Calculated properties

1. cubic BaF2 in #225: r2SCAN-L a 6.187 Å [expt.: a = 6.199 Å (fluorite)]
2. CaSiN2 in #61: r2SCAN+rVV10 a 5.101 Å, length of lattice vector b 10.159 Å, lattice parameter c 14.790 Å [expt.: a = 5.123, b = 10.207, c = 14.823 Å (150 K, diffraction, on the paper's own axes)]
3. WAl4 in #8: HSE06 a 5.238 Å, length of lattice vector b 17.730 Å, lattice parameter c 5.214 Å, β 99.95 deg
4. Ruddlesden-Popper Sr2TiO4 in #139: PBE+D3 a 3.888 Å, lattice parameter c 12.563 Å [expt.: a = 3.88, c = 12.6 Å (K2NiF4 type, X-ray diffraction)]